DFT results

| Crystal | Symmetry | System | Theory | Remark | Result | measured |
|---|---|---|---|---|---|---|
| tetragonal tungsten silicide | I4/mmm | - | DFT-PBE | - | formation energy -0.34 eV per atom | formation enthalpy = -22.2 kcal/mol (298 K) |
| Ag5PS4Cl2 | Amm2 | Br incorporated on the S sublattice (4-fold site), 1 in 12 | DFT-PBEsol | - | lattice parameter along the a axis 7.436 Å; b-axis lattice constant 11.08 Å; cell length c 6.078 Å; average distance from the dopant site to its nearest neighbor 2.677 Å; relative change in volume per atom 1.719 % | - |
| ordered GaSe0.5S0.5 | P3m1 | free-standing 2D crystal, 1 layer | PET-OMAD-S+D3(BJ) (machine-learned potential) | - | cleaving energy 0.47 J m⁻² | - |
| Sc3In2AlN6 | C2/m | (100) surface, 6.8 Å film | DFT-PBE | - | nearest-neighbor distance averaged over all atoms 2.158 Å; z_max − z_min of the slab's atomic positions 4.476 Å; shortest interatomic distance 2.080 Å | - |
| MnFe2Pt4Ni5 | P4mm | Au incorporated on the Ni sublattice (next to 4 Fe, 4 Ni and 4 Pt), 10% Au | WC | - | average DOS within approximately ±0.4 eV of the Fermi level 0.863 states/eV per atom; spin polarization P close to the Fermi level -36.45 %; total spin moment per cell 28.29 μ_B; largest atomic spin magnetic moment 3.432 μ_B | - |
| ordered MoS1.5Se0.5 | C2/m | - | PBE+D3(BJ) | - | avg. interlayer spacing 6.128 Å | - |
| α-thorium(IV) silicate | - | (110) surface, 12.6 Å film | DFT-r2SCAN | - | nearest-neighbor distance averaged over all atoms 1.755 Å; z_max − z_min of the slab's atomic positions 11.92 Å; shortest interatomic distance 1.628 Å | - |
| C15 SrPt2 | - | - | TPSS | - | average DOS within approximately ±0.4 eV of the Fermi level 0.570 states/eV per atom | - |
| gray antimony (Sb) | - | (10-11) surface, 3.6 Å film | optB86b-vdW | - | CBM depth below vacuum 4.81 eV | - |
| Ni2GaAs | Pmn2_1 | (100) surface, 5.2 Å film | DFT (LDA) | - | work function φ 4.85 eV | - |
| NaMoO2 | R-3m | - | DFT-r2SCAN | - | average DOS within approximately ±0.2 eV of the Fermi level 0.261 states/eV per atom; average band velocity magnitude at E_F 6.694 10⁵ m/s | - |
| CrPAs | C2/m | - | SevenNet-0 (machine-learned potential) | doubtful: it relaxed to a cell whose proportions differ from the given one's by over 8% | arithmetic mean of the Voigt and Reuss shear moduli 41.18 GPa; Hill Young's modulus E_H 111.3 GPa; Poisson's ratio (Hill) 0.351; isotropic aggregate V_P 5.424 km/s; polycrystalline shear wave velocity 2.597 km/s; Debye temperature from elastic constants 358.1 K | - |
| LiZnN (lithium zinc nitride) | F-43m | Mg incorporated on the Li sublattice, 1 in 16 | PBE+D3(BJ) | - | computed largest eigenvalue gap in the neighborhood of the Fermi level 0.356 eV; computed highest occupied to lowest unoccupied eigenvalue gap 0.000 eV | undoped LiZnN (F-43m): band gap = 1.91 eV (at an unstated temperature) |
| Ge7C | P3m1 | - | DFT-PBEsol | - | Debye temperature from elastic constants 361.5 K | - |
| B2AsSb | R3m | - | PET-OMAD-S (machine-learned potential) | - | cell volume per atom 15.7 Å³/atom | - |
| Ge2SiC | R3m | - | optB88-vdW | - | average DOS within approximately ±0.4 eV of the Fermi level 0.121 states/eV per atom | - |
| Li2HfF6 (lithium hexafluorohafnate) | P-31m | (10-10) surface, 8.6 Å film | DFT-r2SCAN | - | CBM depth below vacuum 0.86 eV | - |
| ordered InP0.8As0.2 | Imm2 | (100) surface, 6.4 Å film | DFT-PBE | - | ionisation energy 5.15 eV | - |
| TiSn3O8 | C222 | neutral F interstitial, 36-atom cell | DFT-PBE | - | largest host-atom relaxation distance 0.635 Å | - |
| ordered TiSi0.5Ge0.5 | Cmmm | Nb incorporated on the Ti sublattice, 12.5% Nb | DFT-PBEsol | - | lattice parameter along the a axis 3.624 Å; b-axis lattice constant 4.403 Å; cell length c 7.529 Å; average distance from the impurity site to the 12 nearest atoms 2.809 Å; relative change in volume per atom 1.119 % | - |
| ZnAl3C3 | R3m | - | vdW-DF | doubtful: it includes the strain energy of another functional's geometry | formation energy 0.02 eV per atom | - |
| Ga3P2As | Cm | (010) surface, 5.8 Å film | PBE+D3(BJ) | doubtful: it includes the strain energy of another functional's geometry | surface energy per unit area 0.96 J m⁻² | - |
| ordered GaAs0.8Sb0.2 | R3m | (11-20) surface, 6.1 Å film | WC | - | computed minimum direct band gap 0.342 eV | - |
| Y4MgZnSe8 | F-43m | - | DFT-PBEsol | - | ΔE_mix vs. Fd-3m Y2ZnSe4 and Fd-3m Y2MgSe4 1.995 meV/atom | - |